Simulation summary

* Rb$_{2}$BaHg$_{2}$Se$_{4}$ in C2/m, No. 12: r²SCAN+rVV10 electrons per atom (filled shells, Se 4p) 5.1, band centre from the valence band top (filled shells, Se 4p) -1.45 eV
* RbCeSn$_{2}$Br$_{8}$ in P$\bar{1}$, No. 2: r²SCAN+U electron mass (along [1−10]) 11 m_e
* ScUSe$_{4}$ in P2/m, No. 10: r²SCAN+rVV10 energy above hull 56 meV/atom, cohesive energy 5.06 eV/atom, density 5.98 g/cm³, formation energy with spin-orbit coupling -1.571 eV/atom
* CdMn$_{5}$Br$_{12}$ in C2/m, No. 12: r²SCAN+U+rVV10 nearest neighbours (Mn–Br) 2.70 Å, nearest neighbours (Cd–Br) 2.77 Å
* MgMoPd$_{6}$ in P4/mmm, No. 123: r2SCAN meta-GGA (remark: metallic, and in good metals electrons carry most of the heat) electronic thermal conductivity by Wiedemann Franz at 300 K 23 W/(m K), bulk over shear modulus 2.10, longitudinal sound speed 5.33 km/s, transverse sound speed 2.88 km/s, mean sound speed 3.21 km/s, Debye temperature 389 K, minimum lattice thermal conductivity 1.0 W/(m K)
* HfRhPdGa in I$\bar{4}$m2, No. 119: r2SCAN meta-GGA electrons per atom (filled shells, Hf 5d) 2.9, band centre from the Fermi level (filled shells, Hf 5d) -3.33 eV, electrons per atom (filled shells, Rh 4d) 8.3, band centre from the Fermi level (filled shells, Rh 4d) -3.06 eV, electrons per atom (filled shells, Pd 4d) 9.2, band centre from the Fermi level (filled shells, Pd 4d) -4.23 eV
* NbRhIrIn in I$\bar{4}$m2, No. 119: r2SCAN meta-GGA electrons per atom (filled shells, In 5s) 1.1, band centre from the Fermi level (filled shells, In 5s) -7.36 eV, electrons per atom (filled shells, In 5p) 2.3, band centre from the Fermi level (filled shells, In 5p) -4.11 eV
* Ca$_{2}$Pt$_{3}$AgGa$_{4}$ in P$\bar{4}$m2, No. 115: r2SCAN meta-GGA states at the Fermi level per eV per atom of its element (Ca 3d) 0.46, states at the Fermi level per eV per atom of its element (Pt 5d) 0.32, states at the Fermi level per eV per atom of its element (Ag 4d) 0.084, states at the Fermi level per eV per atom of its element (Ga 4s) 0.069, states at the Fermi level per eV per atom of its element (Ga 4p) 0.57
* 1T-CoTe$_{2}$: r²SCAN+rVV10 (remark: metallic, and in good metals electrons carry most of the heat) electronic thermal conductivity by Wiedemann Franz at 300 K (r2SCAN) 27 W/(m K), bulk over shear modulus 2.19, longitudinal sound speed 3.35 km/s, transverse sound speed 1.79 km/s, mean sound speed 2.00 km/s, Debye temperature 211 K, minimum lattice thermal conductivity 0.48 W/(m K); vs experiment: CoTe2 (orthorhombic marcasite, Pnnm): Debye temperature = 273.1 K (single crystal, calorimetric, heat capacity)
* ZnGaAlF$_{6}$ in P312, No. 149: r2SCAN meta-GGA bulk over shear modulus 3.11, longitudinal sound speed 4.26 km/s, transverse sound speed 2.02 km/s, mean sound speed 2.27 km/s, Debye temperature 279 K, minimum lattice thermal conductivity 0.78 W/(m K)
* MgRhZn in Imma: r2SCAN meta-GGA field gradient Vzz (Mg) 0.89 ×10²¹ V/m², field gradient's asymmetry (Mg) 0.80, quadrupole coupling size (Mg) 4.30 MHz, highest NQR line (Mg) 1.18 MHz, field gradient Vzz (Rh) -14.9 ×10²¹ V/m², field gradient's asymmetry (Rh) 0.03
* Ti$_{2}$C in Pbcn, No. 60: r2SCAN meta-GGA states at the Fermi level 0.64 per eV per atom
* Si$_{2}$Te$_{3}$S in Cm, No. 8: r²SCAN+rVV10 (remark: elastically unstable) density 3.96 g/cm³
* La4SnSbN in Cmcm: r²SCAN+rVV10 mean Bader charge (La) 1.40 e, mean Bader charge (Sn) -1.98 e, mean Bader charge (Sb) -1.85 e, mean Bader charge (N) -1.78 e
* NiRuSi in Pnma, No. 62: r2SCAN meta-GGA nearest neighbours (Ni–Si) 2.33 Å, nearest neighbours (Ru–Si) 2.40 Å
* Fr$_{2}$CuCl$_{5}$ in I4mm, No. 107: r²SCAN+rVV10 formation energy -1.5 eV per atom
* AlOF in Pnma: r2SCAN meta-GGA electrons per atom (filled shells, Al 3p) 0.6, band centre from the valence band top (filled shells, Al 3p) -3.85 eV, electrons per atom (filled shells, O 2p) 5.2, band centre from the valence band top (filled shells, O 2p) -1.97 eV, electrons per atom (filled shells, F 2p) 5.7, band centre from the valence band top (filled shells, F 2p) -4.27 eV
* Co$_{2}$B$_{2}$O$_{5}$ in P$\bar{1}$, No. 2: r²SCAN+U mean Bader charge (Co) 1.45 e, mean Bader charge (B) 2.42 e, mean Bader charge (O) -1.55 e
* Sr$_{4}$CrMoO$_{8}$ in C2/m, No. 12: r²SCAN + SOC orbital moments (spins along [1 0 −0.97], Cr) -0.025 μB, orbital moments (spins along [1 0 −0.97], Mo) -0.055 μB, orbital moments (spins along b, Cr) -0.028 μB, orbital moments (spins along b, Mo) -0.054 μB
* MgPtAuIn in P4mm, No. 99: r2SCAN meta-GGA plasma frequency 7.60 eV, rms Fermi velocity 11.9 ×10⁵ m/s, resistivity times mean free path 10.3 ×10⁻¹⁶ Ω m², lowest plasma frequency 7.41 eV, highest plasma frequency 7.69 eV, resistivity times mean free path along best axis 10.3 ×10⁻¹⁶ Ω m²
* Ag$_{6}$MnCl$_{12}$ in R$\bar{3}$, No. 148: HSE06 hybrid DFT sizes of the largest moments within atomic spheres (Mn) 4.16 μB, sizes of the largest moments within atomic spheres (Ag) 0.25 μB, sizes of the largest moments within atomic spheres (Cl) 0.19 μB
* Sr$_{2}$MgPt$_{7}$P$_{3}$ in I$\bar{4}$m2, No. 119: r2SCAN meta-GGA unscreened plasma energy of free electrons 2.45 eV, least unscreened plasma energy over polarisations 1.27 eV, lowest plasmon 15.54 eV, plasmonic quality −ε1/ε2 at 633 nm 0.23, sunlight absorbed by an opaque piece 42 %, daylight through a 10 nm film 29 %
* Mn$_{2}$GaN in P6$_{3}$/mmc, No. 194: r2SCAN meta-GGA volume 12 Å³ per atom
* BaIr$_{2}$BP in I4mm, No. 107: r2SCAN meta-GGA absorption of a small sphere in water (400 to 700 nm) 15 μm²/μm³, absorption of a small sphere in water (700 to 1350 nm) 5.9 μm²/μm³